{"formula": "SrMg4Ga2", "sg": "Cmmm", "case": "interstitial N atom", "xc": "revTPSS", "change of the cell's net moment with one N atom added [μB]": 0.00}
{"formula": "Nb2OsB2", "sg": "P4/mnc", "case": "(110) surface", "xc": "DFT-r2SCAN", "surface energy [J/m²]": 3.13}
{"formula": "SnVO4", "sg": "I41md", "xc": "DFT-HSE06", "computed band gap [eV]": 2.76}
{"formula": "ordered In0.75Al0.25P", "sg": "P-43m", "experimental value": "In0.75Al0.25P (alloy, P63mc): band gap 2.05 eV (nanostructure, 300 K, cathodoluminescence)", "xc": "DFT-HSE06", "computed band gap [eV]": 2.01}
{"formula": "CuZn15Hf16O48", "sg": "P1", "xc": "DFT-HSE06", "computed band gap [eV]": 3.56}
{"formula": "CrN2", "sg": "P63/mmc", "xc": "DFT-r2SCAN", "density [g/cm³]": 5.69, "energy above competing phases [meV/atom]": 235, "cohesive energy [eV/atom]": 4.70}
{"formula": "Tl4Si5O12", "sg": "C2/c", "xc": "DD-r2SCANH with spin-orbit coupling", "excess of the least direct gap over the band gap by DD-r2SCANH [eV]": 0.03}
{"formula": "Fe11O12(20-1) slab", "sg": "P-1", "xc": "r2SCAN+U", "surface energy [J/m²]": 0.78}
{"formula": "MgMo2O4", "sg": "Fd-3m", "xc": "a search for hops corrected in HSE06 (with a learned potential, which alone relaxed some or all structures)", "remark": "here with no correction for the supercell's size", "migration barrier for O by vacancies along the easiest path, by HSE06 [eV]": 1.70}
{"formula": "CaAl2Si6O16", "sg": "P1", "xc": "DFT-r2SCAN", "bulk modulus [GPa]": 63}
{"formula": "CaMnZr2O6", "sg": "R3", "xc": "r2SCAN+U", "computed least direct gap [eV]": 3.95}
{"formula": "ordered Mg0.25Zn0.75Te", "sg": "I-42m", "xc": "TASK", "computed excess of the least direct gap over the band gap in TASK [eV]": 0.00}
{"formula": "La2Ti2O7", "sg": "P21", "case": "interstitial C", "xc": "r2SCAN, against HSE06's band edges", "defect's donor level, below the conduction-band bottom [eV]": 1.11, "defect's acceptor level, above the valence-band top [eV]": 3.37, "defect's deepest level, from the nearer band edge [eV]": 1.11}
{"formula": "Sm3GaC", "sg": "Pnma", "xc": "DFT-r2SCAN", "bulk modulus [GPa]": 75}
{"formula": "La6Ir3Pt", "sg": "P2_1/m", "case": "neutral missing Ir atom, Ir-rich", "xc": "DFT-r2SCAN", "formation energy [eV]": 1.74}
{"formula": "Ag5Hg4P8Cl5", "sg": "C2/m", "xc": "DFT-r2SCAN", "shear modulus [GPa]": 21, "Young's modulus [GPa]": 57}